Calculated properties

According to DFT (PBE), zinc-blende cadmium sulfide (+1% biaxial strain in the (001) plane) has a lowest optical phonon frequency at Γ (imaginary shown as negative) of 210.9 cm⁻¹.

According to MACE-MPA-0 (machine-learned potential), TiMoCN [#160] has a volume of 10 Å3/atom.

At the DFT (PBE) level, V6Pd7Ga16 [#225] shows a volume of 16 Å3/atom.

According to r2SCAN meta-GGA, ZrWO4 [#7] has a near-Fermi-level density of states (DOS, window half-width ≈ 0.4 eV) of 0.356 states/eV per atom.

According to PET-OMat-S (machine-learned potential), K3ZnH5 [#140] (+0.75% biaxial strain in the (100) plane) has an elastic strain energy of 0.209 meV per atom and a ⟨σ∥⟩ (tension positive) of 0.249 GPa.

According to rigid-ion Morse (force field), ZrGeSi2O8 [#82] (+0.75% biaxial strain in the (001) plane) has an elastic strain energy of 2.023 meV per atom and a ⟨σ∥⟩ (tension positive) of 4.355 GPa.

At the PET-MAD-S 1.6 (machine-learned potential) level, Zn3InAlO6 [R3m] (+2% uniaxial strain along [0001]) (remark: without LO-TO splitting) shows an ω_max(Γ) of 689 cm⁻¹.

In the lab, VO2 (P42/mnm) shows a volume of 9.77 Å³/atom (diffraction). According to DFT (PBE), tetragonal rutile vanadium dioxide has a volume of 10 Å3/atom.

According to rigid-ion Morse (force field), theta-alumina (-4.5% biaxial strain in the (001) plane, other dimensions held) has an elastic strain energy of 52.57 meV per atom and a ⟨σ∥⟩ (tension positive) of -21.72 GPa.

At the SevenNet-0 (machine-learned potential) level, Li2TaNbO6 [#123] (remark: without LO-TO splitting) shows an ω_max(Γ) of 869 cm⁻¹.

At the PET-MAD-S 1.6 (machine-learned potential) level, B2NP [R3m] (+1% biaxial strain in the (0001) plane) shows a lowest optical phonon frequency at Γ (imaginary shown as negative) of 310.3 cm⁻¹.

At the DFT (PBE) level, Mn3Ag2Ge3 [#224] shows a magnetic moment of 0.4 μB per atom.

At the DFT (PBEsol) level, Ti2SiGe3 [#21] (-2% biaxial strain in the (001) plane) shows an a-axis length of 4.833 Å, a b-axis length of 8.278 Å, a unit-cell parameter c of 8.734 Å, a crystal density of 6.495 g/cc, an average nearest-neighbor distance of 2.571 Å and a distance from germanium to the closest atom in its first coordination shell of 2.551 Å.

At the PBE+D3 level, Ag2IBr [Imm2] shows a volume of 26 Å3/atom.

According to DFT-LDA, Al3PAs2 [#119] has an E_f of -0.5 eV/atom.

According to vdW-DF-cx, InGaS2 [#187] has an E_f of -0.7 eV/atom.

According to rVV10, cadmium iodide (CdI2) [#137] (on the lattice of HgI2) has a me* of 0.21 mₑ.

According to r2SCAN meta-GGA, In2Al4N5P [#156] (+1% biaxial strain in the (0001) plane) has a near-Fermi-level density of states (DOS, window half-width ≈ 0.4 eV) of 0.034 states/eV per atom.

According to DFT (PBEsol), D022 vanadium trialuminide (+1.2% biaxial strain in the (001) plane) (remark: without LO-TO splitting) has an ω_max(Γ) of 373 cm⁻¹.

At the DFT (PBEsol) level, LaYCuS4 [#107] (at 10 GPa) shows a change in cell volume of -8.820 %.

Experiment gives unstrained LiZnP (F-43m) a volume of 16.08 Å³/atom (diffraction). According to DFT (PBE), Nowotny–Juza lithium zinc phosphide (+1.5% uniaxial strain along [110]) has a volume of 16 Å3/atom.

At the DFT (PBEsol) level, LaFePS [#129] shows an a-axis length of 3.867 Å, a unit-cell parameter c of 9.471 Å, a crystal density of 6.045 g/cc and an average nearest-neighbor distance of 2.518 Å.

According to DFT (PBE), InGa3As4 [#38] has an E_f of -0.3 eV/atom.

According to PBEsol+D3(BJ), Li3Ag2F5 [#71] (-1.6% biaxial strain in the (001) plane) has a me* of 0.88 mₑ.

According to DFT-LDA, MnP-type nickel monosilicide [#62] (-1% biaxial strain in the (010) plane) has an elastic strain energy of 1.325 meV per atom and a ⟨σ∥⟩ (tension positive) of -2.035 GPa.

According to DFT (PBEsol), Li2CoMn3O8 [R3m] (+1% biaxial strain in the (0001) plane, other dimensions held) (remark: doubtful: the gap is so narrow that the bands may be crossed or inverted) has a computed electronic band gap of 0.0 eV.

According to DFT (PBEsol), tantalum tetratelluride (TaTe4) [#124] (-3.6% biaxial strain in the (001) plane, other dimensions held) (remark: doubtful) has an elastic strain energy of 28.86 meV per atom.

According to rSCAN, Zr3C2 [#194] (remark: doubtful: it includes the strain energy of another functional's geometry) has an E_f of -0.9 eV/atom.

According to HSE06@PBE, SnPbSSe [#6] has a computed minimum direct band gap of 1.352 eV.

According to RPBE, Mn2SSe [#166] (spins ferromagnetic) has a magnetic moment of 2.3 μB per atom.

According to r2SCAN meta-GGA, L21 VCo2Si has a magnetic moment of 0.8 μB per atom.

At the DFT-LDA level, TiSnS4 [#164] (-0.8% biaxial strain in the (0001) plane) shows a computed minimum direct band gap of 0.468 eV.